DFT results

crystal & space group & functional & remark & calculated energy gap [eV] & measured \\
\hline
CuNbO$_{3}$ & C2/m & hybrid DFT (HSE06) & - & 2.21 & band gap 1.89 eV (powder, diffuse reflectance) \\
monoclinic digallium trisulfide & Cc & hybrid DFT (HSE06) & - & 2.96 & band gap 2.8 eV \\
LuMoO4 & C2/c & hybrid DFT (HSE06) & - & 1.46 & - \\
Hg$_{4}$ZnSe$_{5}$ & R3m & hybrid DFT (HSE06) & without spin-orbit coupling & 0.11 & - \\